Compound & Space group & Theory & Remark & Result & experiment \\
\hline
SrSc$_2$HfO$_6$ & R$\bar{3}$ & MACE-MPA-0 (machine-learned potential) & - & arithmetic mean of the Voigt and Reuss shear moduli 50.83 GPa; Hill Young's modulus E$_H$ 128.6 GPa; C$_{11}$ 242.6 GPa; C$_{12}$ 77.77 GPa; C$_{13}$ 29.53 GPa; C$_{33}$ 123.0 GPa & - \\
NiRhAl$_2$ & Fm$\bar{3}$m & PET-OMat-S (machine-learned potential) & - & arithmetic mean of the Voigt and Reuss shear moduli 38.49 GPa; Hill Young's modulus E$_H$ 107.4 GPa; C$_{11}$ 177.8 GPa; C$_{12}$ 167.0 GPa; C$_{44}$ 103.7 GPa; Poisson's ratio (Voigt–Reuss–Hill average) 0.395 & - \\
SrAgIn & Imm2 & PET-OMAD-S (machine-learned potential) & - & arithmetic mean of the Voigt and Reuss shear moduli 17.97 GPa; Hill Young's modulus E$_H$ 47.20 GPa; Poisson's ratio (Voigt–Reuss–Hill average) 0.313; longitudinal wave speed c$_L$ in a polycrystal 3.200 km/s; polycrystalline transverse sound velocity 1.669 km/s; elastic Debye temperature θ$_D$ 186.2 K & - \\
Cu$_2$InGaS$_4$ & I$\bar{4}$2m & PET-OMat-S (machine-learned potential) & - & arithmetic mean of the Voigt and Reuss shear moduli 29.62 GPa; Hill Young's modulus E$_H$ 77.91 GPa; C$_{11}$ 95.12 GPa; C$_{12}$ 60.81 GPa; C$_{13}$ 57.24 GPa; C$_{33}$ 91.37 GPa & - \\
MgOsO$_4$ & P2/c & MACE-MPA-0 (machine-learned potential) & - & arithmetic mean of the Voigt and Reuss shear moduli 53.24 GPa; Hill Young's modulus E$_H$ 138.2 GPa; maximum zone-centre vibrational frequency of the computational cell 753.1 1/cm; Poisson's ratio (Voigt–Reuss–Hill average) 0.298; longitudinal wave speed c$_L$ in a polycrystal 5.172 km/s; polycrystalline transverse sound velocity 2.775 km/s & - \\
Ga$_3$AlAs$_2$Sb$_2$ & Pmm2 & PBEsol & - & arithmetic mean of the Voigt and Reuss shear moduli 33.46 GPa; Hill Young's modulus E$_H$ 84.38 GPa; Poisson's ratio (Voigt–Reuss–Hill average) 0.261; Vickers hardness (empirical model) 5.052 GPa; longitudinal wave speed c$_L$ in a polycrystal 4.504 km/s; polycrystalline transverse sound velocity 2.562 km/s & - \\
TiAg2 & P4/nmm & PET-OMat-S (machine-learned potential) & - & arithmetic mean of the Voigt and Reuss shear moduli 29.98 GPa; Hill Young's modulus E$_H$ 81.19 GPa; C$_{11}$ 152.4 GPa; C$_{12}$ 40.12 GPa; C$_{13}$ 86.48 GPa; C$_{33}$ 104.4 GPa & - \\
K$_2$PbBr$_4$ & C2/m & PET-MAD-S 1.6 (machine-learned potential) & - & arithmetic mean of the Voigt and Reuss shear moduli 7.90 GPa; Hill Young's modulus E$_H$ 20.17 GPa; Poisson's ratio (Voigt–Reuss–Hill average) 0.276; longitudinal wave speed c$_L$ in a polycrystal 2.545 km/s; polycrystalline transverse sound velocity 1.415 km/s; elastic Debye temperature θ$_D$ 141.6 K & - \\
LaCo2In2B & P4/mmm & PET-OMat-S (machine-learned potential) & - & arithmetic mean of the Voigt and Reuss shear moduli 55.55 GPa; Hill Young's modulus E$_H$ 140.7 GPa; C$_{11}$ 187.7 GPa; C$_{12}$ 47.40 GPa; C$_{13}$ 73.06 GPa; C$_{33}$ 142.5 GPa & - \\
BaGa2O4 & I41/a & SevenNet-l3i5 (machine-learned potential) & - & arithmetic mean of the Voigt and Reuss shear moduli 19.69 GPa; Hill Young's modulus E$_H$ 55.18 GPa; C$_{11}$ 127.1 GPa; C$_{12}$ 46.61 GPa; C$_{13}$ 79.41 GPa; C$_{33}$ 234.7 GPa & - \\
Ag$_2$ZnPbS$_4$ & I$\bar{4}$ & SevenNet-0 (machine-learned potential) & - & arithmetic mean of the Voigt and Reuss shear moduli 6.54 GPa; Hill Young's modulus E$_H$ 18.86 GPa; C$_{11}$ 57.76 GPa; C$_{12}$ 52.40 GPa; C$_{13}$ 52.31 GPa; C$_{33}$ 65.28 GPa & - \\
Ir$_5$InAl$_4$ & P4/mmm & PET-MAD-S 1.6 (machine-learned potential) & - & arithmetic mean of the Voigt and Reuss shear moduli 103.1 GPa; Hill Young's modulus E$_H$ 263.2 GPa; C$_{11}$ 337.4 GPa; C$_{12}$ 109.3 GPa; C$_{13}$ 149.4 GPa; C$_{33}$ 280.2 GPa & - \\
HfTi$_3$Zn$_2$ & P4mm & PET-OMat-S (machine-learned potential) & - & arithmetic mean of the Voigt and Reuss shear moduli 49.08 GPa; Hill Young's modulus E$_H$ 127.2 GPa; C$_{11}$ 158.9 GPa; C$_{12}$ 62.32 GPa; C$_{13}$ 91.63 GPa; C$_{33}$ 126.0 GPa & - \\
Ga$_6$P$_3$Sb$_2$As & Cm & PBEsol & - & arithmetic mean of the Voigt and Reuss shear moduli 41.70 GPa; Hill Young's modulus E$_H$ 104.0 GPa; maximum zone-centre vibrational frequency of the computational cell 357.2 1/cm; mixing energy relative to Ga$_2$PAs and Ga$_2$PSb in the Cm structure 2.706 meV/atom; Poisson's ratio (Voigt–Reuss–Hill average) 0.247; Vickers hardness (empirical model) 6.297 GPa & - \\
La$_2$PtGa & P4/mmm & PET-OMat-S (machine-learned potential) & - & arithmetic mean of the Voigt and Reuss shear moduli 20.24 GPa; Hill Young's modulus E$_H$ 54.75 GPa; C$_{11}$ 103.6 GPa; C$_{12}$ 53.34 GPa; C$_{13}$ 45.60 GPa; C$_{33}$ 73.62 GPa & - \\
B20 CoSi & P2$_1$3 & PBEsol & - & arithmetic mean of the Voigt and Reuss shear moduli 128.2 GPa; Hill Young's modulus E$_H$ 326.9 GPa; C$_{11}$ 408.1 GPa; C$_{12}$ 158.9 GPa; C$_{44}$ 130.7 GPa; Poisson's ratio (Voigt–Reuss–Hill average) 0.275 & C11 = 345.3 GPa (single crystal, 300 K), C12 = 131.3 GPa (single crystal, 300 K), C44 = 118.5 GPa (single crystal, 6.5 K, sound velocities) \\
BaSrZnAl & R3m & PET-OMat-S (machine-learned potential) & - & arithmetic mean of the Voigt and Reuss shear moduli 6.43 GPa; Hill Young's modulus E$_H$ 17.48 GPa; C$_{11}$ 35.02 GPa; C$_{12}$ 23.22 GPa; C$_{13}$ 12.74 GPa; C$_{33}$ 25.64 GPa & - \\
Cs$_3$NaW$_2$O$_8$ & P$\bar{3}$m1 & PET-OMAD-S (machine-learned potential) & - & arithmetic mean of the Voigt and Reuss shear moduli 11.87 GPa; Hill Young's modulus E$_H$ 30.68 GPa; C$_{11}$ 41.73 GPa; C$_{12}$ 19.67 GPa; C$_{13}$ 7.75 GPa; C$_{33}$ 68.81 GPa & - \\
Li$_2$HgPbO$_4$ & I$\bar{4}$2m & PBEsol & - & arithmetic mean of the Voigt and Reuss shear moduli 16.75 GPa; Hill Young's modulus E$_H$ 45.50 GPa; C$_{11}$ 130.5 GPa; C$_{12}$ 71.50 GPa; C$_{13}$ 59.59 GPa & - \\
WNi$_2$Al & P4/mmm & MACE-MPA-0 (machine-learned potential) & - & arithmetic mean of the Voigt and Reuss shear moduli 96.14 GPa; Hill Young's modulus E$_H$ 253.4 GPa; C$_{11}$ 324.5 GPa; C$_{12}$ 174.7 GPa; C$_{13}$ 193.9 GPa; C$_{33}$ 311.4 GPa & - \\
ZnAu3 & Pm-3m & PET-OMAD-S (machine-learned potential) & - & arithmetic mean of the Voigt and Reuss shear moduli 23.44 GPa; Hill Young's modulus E$_H$ 66.86 GPa; C$_{11}$ 175.0 GPa; C$_{12}$ 139.2 GPa; C$_{44}$ 28.07 GPa; Poisson's ratio (Voigt–Reuss–Hill average) 0.426 & - \\
CdB$_2$GeO$_6$ & R$\bar{3}$ & PBEsol & - & arithmetic mean of the Voigt and Reuss shear moduli 70.70 GPa; Hill Young's modulus E$_H$ 184.7 GPa; C$_{11}$ 349.9 GPa; C$_{12}$ 127.6 GPa; C$_{13}$ 98.43 GPa & - \\
α-MgSO$_4$ & - & PET-OMAD-S (machine-learned potential) & - & arithmetic mean of the Voigt and Reuss shear moduli 51.87 GPa; Hill Young's modulus E$_H$ 124.7 GPa; Poisson's ratio (Voigt–Reuss–Hill average) 0.202; longitudinal wave speed c$_L$ in a polycrystal 6.811 km/s; polycrystalline transverse sound velocity 4.161 km/s; elastic Debye temperature θ$_D$ 612.9 K & - \\
K$_2$Sn$_2$Se$_5$O & P1 & PBEsol & doubtful: it relaxed to a cell whose proportions differ from the given one's by over 8% & arithmetic mean of the Voigt and Reuss shear moduli 6.75 GPa; Hill Young's modulus E$_H$ 17.51 GPa; Poisson's ratio (Voigt–Reuss–Hill average) 0.296; longitudinal wave speed c$_L$ in a polycrystal 2.400 km/s; polycrystalline transverse sound velocity 1.291 km/s & - \\
Na$_2$Mg$_2$PSb & P4mm & PET-MAD-S 1.6 (machine-learned potential) & - & arithmetic mean of the Voigt and Reuss shear moduli 13.58 GPa; Hill Young's modulus E$_H$ 34.45 GPa; C$_{11}$ 76.99 GPa; C$_{12}$ 2.40 GPa; C$_{13}$ 8.50 GPa; C$_{33}$ 38.60 GPa & - \\
WMoRhPt & Pmmm & MACE-MPA-0 (machine-learned potential) & - & arithmetic mean of the Voigt and Reuss shear moduli 159.4 GPa; Hill Young's modulus E$_H$ 405.5 GPa; Poisson's ratio (Voigt–Reuss–Hill average) 0.272; longitudinal wave speed c$_L$ in a polycrystal 5.675 km/s; polycrystalline transverse sound velocity 3.177 km/s; elastic Debye temperature θ$_D$ 425.1 K & - \\
YNbO$_4$ & P2/c & PET-OMAD-S (machine-learned potential) & - & arithmetic mean of the Voigt and Reuss shear moduli 66.96 GPa; Hill Young's modulus E$_H$ 175.6 GPa; Poisson's ratio (Voigt–Reuss–Hill average) 0.311; longitudinal wave speed c$_L$ in a polycrystal 6.574 km/s; polycrystalline transverse sound velocity 3.442 km/s; elastic Debye temperature θ$_D$ 500.2 K & - \\
Nb2MoAl9 & Fmmm & PET-OMat-S (machine-learned potential) & - & arithmetic mean of the Voigt and Reuss shear moduli 92.74 GPa; Hill Young's modulus E$_H$ 224.7 GPa; maximum zone-centre vibrational frequency of the computational cell 395.4 1/cm; Poisson's ratio (Voigt–Reuss–Hill average) 0.211; longitudinal wave speed c$_L$ in a polycrystal 7.406 km/s; polycrystalline transverse sound velocity 4.480 km/s & - \\
InGaAlP3 & Cc & MACE-MPA-0 (machine-learned potential) & - & arithmetic mean of the Voigt and Reuss shear moduli 39.72 GPa; Hill Young's modulus E$_H$ 102.8 GPa; Poisson's ratio (Voigt–Reuss–Hill average) 0.294; Vickers hardness (empirical model) 5.997 GPa; longitudinal wave speed c$_L$ in a polycrystal 6.050 km/s; polycrystalline transverse sound velocity 3.269 km/s & - \\
Li$_2$BaGeO$_4$ & I$\bar{4}$2m & PBEsol & - & arithmetic mean of the Voigt and Reuss shear moduli 35.39 GPa; Hill Young's modulus E$_H$ 93.00 GPa; C$_{11}$ 139.2 GPa; C$_{12}$ 66.01 GPa; C$_{13}$ 57.21 GPa & - \\
AlGa$_3$P$_3$As & Pm & PET-OMAD-S (machine-learned potential) & - & arithmetic mean of the Voigt and Reuss shear moduli 41.22 GPa; Hill Young's modulus E$_H$ 104.7 GPa; Poisson's ratio (Voigt–Reuss–Hill average) 0.269; Vickers hardness (empirical model) 6.224 GPa; longitudinal wave speed c$_L$ in a polycrystal 5.691 km/s; polycrystalline transverse sound velocity 3.198 km/s & - \\
RhAl$_6$Ge$_2$ & P$\bar{6}$2m & PET-OMAD-S (machine-learned potential) & - & arithmetic mean of the Voigt and Reuss shear moduli 40.68 GPa; Hill Young's modulus E$_H$ 105.8 GPa; C$_{11}$ 152.7 GPa; C$_{12}$ 73.11 GPa; C$_{13}$ 50.43 GPa; C$_{33}$ 144.5 GPa & - \\